Computed values

La$_{32}$SiN$_{31}$ (Pm$\bar{3}$m, #221) by DFT-r2SCAN → atomic volume 19.0 Å3/atom
Nb$_4$SnBa$_6$O$_{18}$ (R$\bar{3}$m, #166) by DFT-r2SCAN → atomic volume 14.4 Å3/atom
MgTi11B24 (R-3m) by DFT-r2SCAN → atomic volume 8.6 Å3/atom
Cu$_2$SrGeS$_4$ (P3$_1$21, #152) by DFT-HSE06 → atomic volume 21.0 Å3/atom; vs measured: Cu2SrGeS4 (P32): volume = 20.81 Å³/atom (diffraction)
NbZrSrBaO$_6$ (F$\bar{4}$3m, #216) by DFT-PBEsol → atomic volume 13.8 Å3/atom
Hf$_3$Se (Cmcm, #63) by DFT-r2SCAN → atomic volume 19.9 Å3/atom
Bi$_2$SbSe$_3$ (P$\bar{3}$m1, #164) by r²SCAN+D4 → atomic volume 29.9 Å3/atom
In$_{16}$Cd$_7$HgBr$_{32}$ (C2/m, #12) by HSEsol → atomic volume 32.0 Å3/atom
TaNiSr$_2$O$_6$ (I4/m, #87) by DFT-r2SCAN → atomic volume 12.0 Å3/atom
Mg2CdS3 (Fdd2) by r²SCAN+rVV10 → atomic volume 23.3 Å3/atom
InF$_3$ (Cmcm, #63) by DFT-r2SCAN → atomic volume 17.9 Å3/atom; vs measured: InF3 (R-3c): volume = 15.19 Å³/atom (diffraction)
MoY$_2$O$_5$ (Pnma, #62) by r²SCAN+U → atomic volume 11.4 Å3/atom
GaAlP2 (R3m) by r²SCAN+rVV10 → atomic volume 20.3 Å3/atom
Zn$_8$CdCa$_7$O$_{16}$ (Cm, #8) by r²SCANh → atomic volume 11.8 Å3/atom
Mg$_3$As$_2$ (Ia$\bar{3}$, #206), spin-paired calculation by DFT-r2SCAN → atomic volume 23.6 Å3/atom; vs measured: Mg3As2 (Ia-3): volume = 23.43 Å³/atom (diffraction)
Ti4C3 (C2/m) by DFT-PBEsol → atomic volume 11.2 Å3/atom
BiInO4 (P21/c) by DFT-r2SCAN → atomic volume 13.4 Å3/atom
Pd$_2$LaO$_4$ (I4$_1$/a, #88) by DFT-r2SCAN → atomic volume 13.0 Å3/atom
Fe$_{12}$Sc$_{12}$B$_{48}$F (P2/m, #10), spin-paired calculation by DFT-r2SCAN → atomic volume 8.6 Å3/atom
InSb$_3$Te$_6$ (R$\bar{3}$m, #166) by r²SCAN+rVV10 → atomic volume 32.4 Å3/atom
InPd$_2$Se$_3$ (P$\bar{3}$m1, #164) by r²SCAN+rVV10 → atomic volume 20.7 Å3/atom
Er$_2$B$_4$C (Immm, #71) by DFT-r2SCAN → atomic volume 11.3 Å3/atom
Sr2HoBiO6 (P21/c) by DFT-r2SCAN → atomic volume 14.7 Å3/atom
Cs3AuGe4 (Pmmn) by DFT-r2SCAN → atomic volume 36.8 Å3/atom; vs measured: volume = 35.69 Å³/atom (diffraction)